When Co3GeO4 [I-42m, no. 121] is calculated with DFT (r2SCAN), the formation energy is -0.99 eV per atom.
When In2B2Al3As7 [R3m, no. 160] ((0001) plane strained biaxially by -3%) is calculated with DFT (PBEsol), the energy relative to the unstrained cell is 18.55 meV/atom and the mean in-plane stress, positive in tension is -4.729 GPa.
When epsilon-Ni3N is calculated with HISS, the volume is 9.5 Å³ per atom.
When YAl5As5Se [P1, no. 1] is calculated with PET-OMat-S (machine-learned potential), the volume is 19.9 Å³ per atom.
We ran DFT (r2SCAN) on MgZn6S7 [R3m] and found that its density is 3.810 g/cm³, its mean distance to the nearest neighbour is 2.338 Å, its lattice constant a is 3.834 Å, its lattice constant c is 65.85 Å and its mean distance from the Mg site to its 4 nearest neighbours is 2.404 Å.
When Y3GaO6 (Cmc21) at ambient pressure is measured, the band gap is 5.49 eV (powder, UV-visible absorption). We ran DD-RSH-CAM on Y3GaO6 [Cmc21] (at 2.5 GPa) and found that its theoretical smallest direct gap is 6.906 eV and its median energy of the optical transitions is 12.44 eV.
We ran hybrid DFT (HSE06) on CdPt4PdSb [P4/mmm, no. 123] (remark: doubtful: it includes the strain energy of another functional's geometry) and found that its formation energy is -0.45 eV per atom.
We ran r²SCAN+rVV10 on ZrTiTe4 [P2/m, no. 10] ((100) plane strained biaxially by -1.2%) (remark: doubtful: the average over energy may be far from the value at the Fermi level itself, and can even change the other way) and found that its density of states within about 0.2 eV of the Fermi level is 0.305 states/eV per atom.
When AuCuIn2Bi4 [P3m1, no. 156] is calculated with DFT (r2SCAN) (remark: doubtful), the density of states within about 0.2 eV of the Fermi level is 0.466 states/eV per atom.
We ran DFT (r2SCAN) on Sr2HfAsO6 [P2_1/c, no. 14] and found that its density of states within about 0.4 eV of the Fermi level is 0.181 states/eV per atom.
We ran LAK on a 2D form of Sn2SeTe (remark: doubtful: it relaxed to a cell whose proportions differ from the given one's by over 8%) and found that its mean electron effective mass is 0.32 electron masses.
We ran TM on Au12Bi3Sb [Fmm2, no. 42] (remark: doubtful: it includes the strain energy of another functional's geometry) and found that its formation energy is 0.04 eV per atom.